{"formula": "cubic AlGa₃N₄", "sg": "#215", "measured": "AlGa3N4 (alloy, P63mc): band gap 3.95 eV (film, 106 nm, 300 K, spectroscopic ellipsometry)", "xc": "PW91", "calculated band gap [eV]": 2.17}
{"formula": "trigonal BaNbSbO₆", "sg": "#149", "xc": "HSE06@PBE", "calculated band gap [eV]": 4.21}
{"formula": "trigonal MnFeTe₂", "sg": "#164", "xc": "DFT (PBEsol)", "calculated band gap [eV]": 0.00}
{"formula": "Sn2SSe", "sg": "Pmn21", "xc": "HSE06 hybrid DFT", "calculated band gap [eV]": 1.15}
{"formula": "Si₄Ge₂As₃P₃", "case": "free-standing 2D crystal", "xc": "HSEsol", "calculated band gap [eV]": 2.33}
{"formula": "HfZrTiSnS8", "case": "sheet", "xc": "GLLB-SC", "calculated band gap [eV]": 1.60}
{"formula": "cinnabar HgTe", "sg": "P3121", "measured": "HgTe (F-43m): band gap 0 eV (a semimetal, at an unstated temperature)", "xc": "HSE06@PBE", "calculated band gap [eV]": 1.09}
{"formula": "orthorhombic Nb₄W₂Ta₃Mo", "sg": "#38", "xc": "DFT (PBE)", "calculated band gap [eV]": 0.00}
{"formula": "orthorhombic HfO₂ (hafnium oxide)", "sg": "#61", "case": "(001) face, d_slab = 15.2 Å", "measured": "bulk HfO2 (phase not stated): band gap 5.68 eV (approximate value)", "xc": "r2SCAN meta-GGA", "calculated band gap [eV]": 4.27}
{"formula": "In5GaN6", "sg": "Cm", "xc": "HSE06+D3(BJ)", "calculated band gap [eV]": 0.64}
{"formula": "CsTlTiF6", "sg": "P3m1", "xc": "revPBE", "calculated band gap [eV]": 4.14}
{"formula": "rhombohedral MgCdS₂", "sg": "#160", "case": "(112̄0) face, d_slab = 8.1 Å", "xc": "HSEsol", "calculated band gap [eV]": 3.38}
{"formula": "B2 AuMg", "sg": "#221", "case": "(110) face, d_slab = 13.8 Å", "xc": "PBE+D3", "calculated band gap [eV]": 0.00}
{"formula": "Hg6SeTe5", "sg": "Cm", "case": "(010) surface, 20.5 Å film", "xc": "DFT (PBEsol)", "remark": "doubtful: the gap is so narrow that the bands may be crossed or inverted", "calculated band gap [eV]": 0.04}
{"formula": "B2 LaMg", "sg": "#221", "measured": "band gap 0 eV (a metal, no gap)", "xc": "DFT (PBE)", "calculated band gap [eV]": 0.00}
{"formula": "ZnTe", "sg": "F-43m", "measured": "band gap 2.26 eV (bulk)", "xc": "r2SCAN meta-GGA", "calculated band gap [eV]": 1.91}